Simulation summary

Cu1 Hf1 O3 [P63/mmc] by DFT (r2SCAN) -> cell volume per atom 13.0 A^3/atom
Ca4TiSi4O14·5H2O [P1] by r2SCAN+rVV10 -> cell volume per atom 9.9 A^3/atom
Co1 Cu2 O5 Sb1 [P-1] by r2SCAN+U+rVV10 -> cell volume per atom 12.1 A^3/atom
Al3 O6 Ti1 [P1] by r2SCAN+U -> cell volume per atom 9.1 A^3/atom
Co1 Si1 Y1 [P4/nmm] by DFT (r2SCAN) -> cell volume per atom 17.5 A^3/atom
Li1 Mg3 Na1 S4 [P3m1] by r2SCAN+rVV10 -> cell volume per atom 20.7 A^3/atom
Bi2 Ca1 S6 Zr1 [C2] by DFT (r2SCAN) -> cell volume per atom 26.6 A^3/atom
N6 Ta3 Y1 [P63/m] by DFT (r2SCAN) -> cell volume per atom 12.4 A^3/atom
Fe2 Mn1 Pd1 [P4/mmm] by DFT (r2SCAN) -> cell volume per atom 13.4 A^3/atom
Bi4 Ga1 Y1 Zn3 [P1] by r2SCAN+rVV10 -> cell volume per atom 25.7 A^3/atom
Mn2 Sc2 Se5 [P-1] by r2SCAN+rVV10 -> cell volume per atom 22.1 A^3/atom
Al2 Mo1 Se4 [P-1], NM calculation by r2SCAN+rVV10 -> cell volume per atom 23.6 A^3/atom
Au1 Cl6 V1 [P21/c] by r2SCAN+U+rVV10 -> cell volume per atom 24.5 A^3/atom
F2 O1 Si1 [Pnma] by r2SCAN+rVV10 -> cell volume per atom 12.7 A^3/atom
Ba1 Hg1 O2 [I4/mcm] by DFT (r2SCAN) -> cell volume per atom 18.7 A^3/atom [measured: Ba1 Hg1 O2 (P6322): volume = 20.59 Å³/atom (diffraction)]
Au4 S3 Sr1 [P21/m] by r2SCAN+rVV10 -> cell volume per atom 23.4 A^3/atom